{"formula": "orthorhombic Ag₄Au₃Sr₂", "sg": "Fmmm", "xc": "GGA-PBEsol", "remark": "without LO-TO splitting", "highest optical phonon frequency at Γ [cm⁻¹]": 188}
{"formula": "tetragonal Ag₃Ni₂", "sg": "I4/mmm", "xc": "SevenNet-l3i5 (machine-learned potential)", "remark": "without LO-TO splitting", "highest optical phonon frequency at Γ [cm⁻¹]": 217}
{"formula": "tetragonal Al₂NiPt", "sg": "I-4m2", "xc": "GGA-PBEsol", "remark": "without LO-TO splitting", "highest optical phonon frequency at Γ [cm⁻¹]": 375}
{"formula": "TiAs2O6F2", "sg": "P-3m1", "xc": "SevenNet-0+D3(BJ) (machine-learned potential)", "remark": "without LO-TO splitting", "highest optical phonon frequency at Γ [cm⁻¹]": 973}
{"formula": "CO2", "sg": "P42/mnm", "case": "at 2 GPa", "xc": "rev-vdW-DF2", "remark": "without LO-TO splitting", "highest optical phonon frequency at Γ [cm⁻¹]": 2336, "expt.": "CO2 (alpha-CO2 (cubic), Pa-3): highest zone-centre phonon = 2344 cm⁻¹ (film, 65 K, infrared transmission spectroscopy)"}
{"formula": "TiPdAu6", "sg": "C2/m", "xc": "EAM (force field)", "remark": "without LO-TO splitting", "highest optical phonon frequency at Γ [cm⁻¹]": 196}
{"formula": "monoclinic Mg₅Se₆Sr", "sg": "C2/m", "xc": "PET-OMat-S (machine-learned potential)", "remark": "without LO-TO splitting", "highest optical phonon frequency at Γ [cm⁻¹]": 300}
{"formula": "orthorhombic SSe₂Sn₂Zn", "sg": "Cmc2₁", "xc": "PET-MAD-S 1.6 (machine-learned potential)", "remark": "without LO-TO splitting", "highest optical phonon frequency at Γ [cm⁻¹]": 286}
{"formula": "Eu2YAl6Ge6", "sg": "P-31m", "xc": "PET-OMat-S (machine-learned potential)", "remark": "without LO-TO splitting", "highest optical phonon frequency at Γ [cm⁻¹]": 288}
{"formula": "orthorhombic Ga₄Ta₃", "sg": "Immm", "xc": "PET-OMat-S (machine-learned potential)", "remark": "without LO-TO splitting", "highest optical phonon frequency at Γ [cm⁻¹]": 252}
{"formula": "orthorhombic Br₆C₁₈", "sg": "Fdd2", "case": "at 3 GPa", "xc": "r²SCAN+D3(BJ)", "remark": "without LO-TO splitting", "highest optical phonon frequency at Γ [cm⁻¹]": 2236}
{"formula": "hexagonal Sb₂ZnZr₆", "sg": "P-62m", "xc": "PET-OMat-S (machine-learned potential)", "remark": "without LO-TO splitting", "highest optical phonon frequency at Γ [cm⁻¹]": 252}
{"formula": "Ni3Pt5Si4", "sg": "C2", "xc": "GGA-PBEsol", "remark": "without LO-TO splitting", "highest optical phonon frequency at Γ [cm⁻¹]": 446}
{"formula": "tetragonal Bi₅Co₅V₄", "sg": "I-4", "xc": "PET-OMat-S (machine-learned potential)", "remark": "without LO-TO splitting", "highest optical phonon frequency at Γ [cm⁻¹]": 270}
{"formula": "orthorhombic Co₃Si₅Ta", "sg": "Imm2", "xc": "MACE-MPA-0 (machine-learned potential)", "remark": "without LO-TO splitting", "highest optical phonon frequency at Γ [cm⁻¹]": 343}
{"formula": "orthorhombic Co₂Si₃Ti₃", "sg": "Cmcm", "xc": "PET-OMat-S (machine-learned potential)", "remark": "without LO-TO splitting", "highest optical phonon frequency at Γ [cm⁻¹]": 473}
{"formula": "tetragonal FeMnNi₆", "sg": "P4/mmm", "xc": "MEAM (force field)", "remark": "without LO-TO splitting", "highest optical phonon frequency at Γ [cm⁻¹]": 309}
{"formula": "AgAlFBr3", "sg": "P1", "xc": "PET-MAD-S 1.6 (machine-learned potential)", "remark": "without LO-TO splitting", "highest optical phonon frequency at Γ [cm⁻¹]": 749}
{"formula": "trigonal ordered Ga₀.₅Al₀.₅P", "sg": "P3m1", "case": "+2% biaxial strain in the (0001) plane", "xc": "GGA-PBEsol", "remark": "without LO-TO splitting", "highest optical phonon frequency at Γ [cm⁻¹]": 417}
{"formula": "trigonal Al₂Fe₂Si", "sg": "P-3m1", "xc": "MACE-MPA-0 (machine-learned potential)", "remark": "without LO-TO splitting", "highest optical phonon frequency at Γ [cm⁻¹]": 330}
{"formula": "trigonal AgCo₈Ni", "sg": "P3m1", "xc": "EAM (force field)", "remark": "without LO-TO splitting", "highest optical phonon frequency at Γ [cm⁻¹]": 315}
{"formula": "orthorhombic AuGaSe₂", "sg": "Ibam", "xc": "PET-OMat-S+D3(BJ) (machine-learned potential)", "remark": "without LO-TO splitting", "highest optical phonon frequency at Γ [cm⁻¹]": 264}
{"formula": "orthorhombic Fe₂Ni₉Pt", "sg": "Cmmm", "xc": "MACE-MPA-0 (machine-learned potential)", "remark": "without LO-TO splitting", "highest optical phonon frequency at Γ [cm⁻¹]": 255}
{"formula": "cubic CuIr", "sg": "Pm-3m", "xc": "GGA-PBEsol", "remark": "without LO-TO splitting", "highest optical phonon frequency at Γ [cm⁻¹]": 252}
{"formula": "hexagonal MnPRu", "sg": "P-62m", "xc": "SevenNet-l3i5 (machine-learned potential)", "remark": "not the ground state; without LO-TO splitting", "highest optical phonon frequency at Γ [cm⁻¹]": 425}
{"formula": "orthorhombic GaMg₃Sn₄", "sg": "Pmmm", "xc": "SevenNet-l3i5 (machine-learned potential)", "remark": "without LO-TO splitting", "highest optical phonon frequency at Γ [cm⁻¹]": 171}
{"formula": "tetragonal Au₂Hf", "sg": "I4/mmm", "xc": "WC", "remark": "without LO-TO splitting", "highest optical phonon frequency at Γ [cm⁻¹]": 153}
{"formula": "trigonal Pt₂ReSSe₅", "sg": "P3m1", "xc": "r²SCAN+rVV10", "remark": "doubtful; without LO-TO splitting", "highest optical phonon frequency at Γ [cm⁻¹]": 318}
{"formula": "orthorhombic Au₅FePdPt", "sg": "Pmm2", "xc": "PET-OMat-S (machine-learned potential)", "remark": "not the ground state; without LO-TO splitting", "highest optical phonon frequency at Γ [cm⁻¹]": 171}
{"formula": "trigonal Al₂Au₃PdZr₂", "sg": "P3m1", "xc": "MACE-MPA-0 (machine-learned potential)", "remark": "without LO-TO splitting", "highest optical phonon frequency at Γ [cm⁻¹]": 273}
{"formula": "Mn6C", "sg": "P-31m", "xc": "HSEsol", "remark": "without LO-TO splitting", "highest optical phonon frequency at Γ [cm⁻¹]": 767}
{"formula": "tetragonal O₂Si", "sg": "I4₁/amd", "case": "+1% uniaxial strain along [100]", "xc": "GGA-PBEsol", "remark": "without LO-TO splitting", "highest optical phonon frequency at Γ [cm⁻¹]": 1232, "expt.": "unstrained O2Si (rutile (stishovite), P42/mnm): highest zone-centre phonon = 967 cm⁻¹ (Raman scattering)"}